Simulation summary

r²SCAN+D4 run on CdHgZn5S7 (No. 160) finished: mean atomic volume = 20.9 Å3/atom
r2SCAN meta-GGA run on Li3MoO3F3 (R3) finished: mean atomic volume = 10.2 Å3/atom
HSE06 hybrid DFT run on MgSc3Pd2 (P4/mmm) finished: mean atomic volume = 19.6 Å3/atom
WC run on MoCo2B2 (No. 139) finished: mean atomic volume = 9.2 Å3/atom
MACE-MPA-0 (machine-learned potential) run on CaPdGa2Ge (No. 107) finished: mean atomic volume = 19.8 Å3/atom
r²SCAN+rVV10 run on SnPbS4 (P3m1), 1 + 1 superlattice finished: mean atomic volume = 23.8 Å3/atom
PET-OMAD-S (machine-learned potential) run on Ag4CaSb2 (No. 166) finished: mean atomic volume = 21.3 Å3/atom
MACE-MPA-0+D3(BJ) (machine-learned potential) run on tetrafluorogermane (GeF4) (No. 217), under 2 GPa pressure finished: mean atomic volume = 15.4 Å3/atom; vs measured: GeF4 (I-43m) at ambient pressure: volume = 16.50 Å³/atom (diffraction)
PET-OMat-S (machine-learned potential) run on GaAl3As2Sb2 (P3m1) finished: mean atomic volume = 26.9 Å3/atom
DFT (PBEsol) run on SrCaPb2TeSe2S (No. 6) finished: mean atomic volume = 28.8 Å3/atom
HISS run on dialuminum triselenide (Al2Se3) (No. 9), -2% (001) biaxial strain finished: mean atomic volume = 24.2 Å3/atom; vs measured: unstrained Al2Se3 (Cc): volume = 24.63 Å³/atom (diffraction)
DFT (PBEsol) run on Mg3Cu4Al (No. 123) finished: mean atomic volume = 14.4 Å3/atom
r2SCAN meta-GGA run on Cu2SnSiS4 (I-42m) finished: mean atomic volume = 20.0 Å3/atom
r²SCAN+SOC run on Rh4IrPtCu6 (Cm) finished: mean atomic volume = 12.9 Å3/atom
PET-MAD-S 1.6 (machine-learned potential) run on Ba2CaLaSb2 (No. 115) finished: mean atomic volume = 37.6 Å3/atom
DFT (PBEsol) run on CaLaGaSi (No. 38) finished: mean atomic volume = 25.1 Å3/atom
r2SCAN meta-GGA run on TiAu2Cu (No. 99) finished: mean atomic volume = 15.9 Å3/atom
PET-OMAD-S (machine-learned potential) run on InGaAl3N5 (R3m), +1.5% biaxial strain in the (0001) plane finished: mean atomic volume = 11.9 Å3/atom
DFT (PBEsol) run on yttrium digermanate (Y2Ge2O7) (No. 12) finished: mean atomic volume = 14.0 Å3/atom; vs measured: Y2Ge2O7 (P43212): volume = 13.01 Å³/atom (295 K, diffraction)
PET-OMAD-S+D3(BJ) (machine-learned potential) run on silicon(IV) bromide (SiBr4) (No. 121) finished: mean atomic volume = 30.7 Å3/atom; vs measured: SiBr4 (P21/c): volume = 33.91 Å³/atom (147 K, diffraction)
r²SCAN+D3(BJ) run on Sc4Se3SCl4 (No. 42), +2% (001) biaxial strain finished: mean atomic volume = 24.9 Å3/atom
LAK run on RuIr (No. 187) finished: mean atomic volume = 14.3 Å3/atom
DFT (PBEsol) run on ZrNb2C2 (No. 166) finished: mean atomic volume = 13.4 Å3/atom
HSE06 hybrid DFT run on Ti2NbC (C2/m) finished: mean atomic volume = 14.1 Å3/atom